Calculated properties

Calculations on β-TaNO (P2_1/c, #14) (-4.5% biaxial strain in the (001) plane) with GGA-PBE yield a volume of 10.3 Å³ per atom. As measured, unstrained TaNO (P21/c) has a volume of 10.76 Å³/atom (diffraction).

Calculations on lonsdaleite (C) (P63/mmc) (+0.8% biaxial strain in the (0001) plane) with LCBOP (force field) yield a volume of 5.8 Å³ per atom. In the lab, unstrained C (P63/mmc) shows a volume of 5.66 Å³/atom (diffraction).